Simulation summary

At the r²SCAN+D3 level, strontium digermanide (P-3m1, no. 164) shows a unit cell dimension a of 4.103 angstrom and a lattice constant c of 5.122 angstrom. In the lab, it shows a = 4.104, c = 5.165 Å (diffraction). According to rVV10, AgNbO3 (Pbcm) has a unit cell dimension a of 5.627 angstrom, a cell length b of 5.699 angstrom and a lattice constant c of 15.761 angstrom. Experimentally, AgNbO3 (Pbcm) has a = 5.547, b = 5.604, c = 15.642 Å (polycrystal, 295 K, on the paper's own axes). According to AM05, buetschliite (K2Ca(CO3)2) has an isotropic modulus of rigidity of 21.5 GPa, a polycrystalline Young's modulus E of 54.8 GPa, a Poisson's ratio (polycrystalline average) of 0.274, an elastic tensor component C11 of 108 GPa, an elastic tensor component C12 of 31.0 GPa and an elastic tensor component C13 of 20.7 GPa. At the HSE06 hybrid DFT level, lithium metasilicate (Cmc2_1, no. 36) shows a unit cell dimension a of 9.365 angstrom and a lattice constant c of 4.676 angstrom. Experimentally, it has a = 9.36, b = 5.395, c = 4.675 Å (diffraction, on the paper's own axes). At the DFT (PBEsol) level, TmFeO3 (Pnma) shows a mean atomic volume of 10.7 Å³ per atom. Experiment gives it a volume of 11.10 Å³/atom (diffraction). At the r2SCAN meta-GGA level, BiMg2VO6 (bismuth magnesium vanadium oxide) (Pnma, no. 62) shows an E_coh of 5.22 eV per atom. At the HSE06 hybrid DFT level, zinc blende indium antimonide (at the r2SCAN+rVV10 geometry) (remark: on the structure from r²SCAN+rVV10) shows an electronic dielectric constant of 14.1. Experimentally, it has an electronic permittivity of 15.7 (cubic). According to HSE06 hybrid DFT, rock salt chromium nitride has a TO(Γ) frequency of 416 1/cm.